Calculated properties

Q: What does DFT-LDA give for olivine-type Cd2GeO4 (space group Pnma)?
A: The a-axis lattice constant is 11.013 Å, the lattice parameter b is 6.489 Å and the lattice constant c is 5.160 Å.
In experiments on it, a = 11.12, b = 6.57, c = 5.19 Å (diffraction, on the paper's own axes).

Task: estimate the DFT (PBE) result for Sn3Ce (space group Pm-3m).
Answer: cell volume per atom 26.4 Å³ per atom
When it is measured, the volume is 26.14 Å³/atom (diffraction).

Q: What does DFT (r2SCAN) give for antifluorite Rb2O?
A: The a-axis lattice constant is 6.786 Å.
As measured, Rb2O (Fm-3m) has a = 6.74 Å (fluorite, X-ray diffraction).

Task: estimate the B3LYP result for hcp Tm (space group P6_3/mmc).
Answer: cell volume per atom 31.2 Å³ per atom
In experiments on it, the volume is 30.10 Å³/atom (diffraction).

Q: What does AM05 give for In5CoCe (space group P4/mmm)?
A: The ΔEf is -0.28 eV atom⁻¹.

Task: estimate the DFT (PBE) result for orthorhombic VInO4.
Answer: a-axis lattice constant 5.790 Å, lattice parameter b 8.702 Å and lattice constant c 6.741 Å
Experimentally, it has a = 5.733, b = 8.501, c = 6.559 Å (powder XRD, on the paper's own axes).

Q: What does PBE0 give for scheelite-type BaMoO4 (space group I41/a)?
A: The εs is 9.8.
As measured, it has a static permittivity of 8.6 (polycrystal, microwave dielectric measurement).

Task: estimate the DFT (r2SCAN) result for A15 Nb3Al (space group Pm-3n).
Answer: longitudinal sound speed 5.37 km/s, transverse speed of sound 2.09 km/s and Debye temp. 262 K
In experiments on Nb3Al (Pm-3n), the longitudinal speed of sound is 5.76 km/s (polycrystal, 300 K) and the Debye temperature is 283 K (calorimetric, low-temperature specific heat).

Task: estimate the HSE06+D3 result for UN (space group Fm-3m).
Answer: a-axis lattice constant 4.861 Å
In experiments on UN (Fm-3m), a = 4.88 Å (face-centred cubic).

Q: What does r²SCANh give for stannite-type SnCoCu2S4 (r²SCAN-relaxed geometry)?
A: The theoretical bandgap energy is 1.39 eV.

Q: What does DFT (PBE) give for tetragonal LaOCl (space group P4/nmm)?
A: The theoretical bandgap energy is 4.08 eV.

Q: What does vdW-DF3-opt2 give for RbYTe2O6 (space group Pnma)?
A: The ΔEf is -2.03 eV atom⁻¹.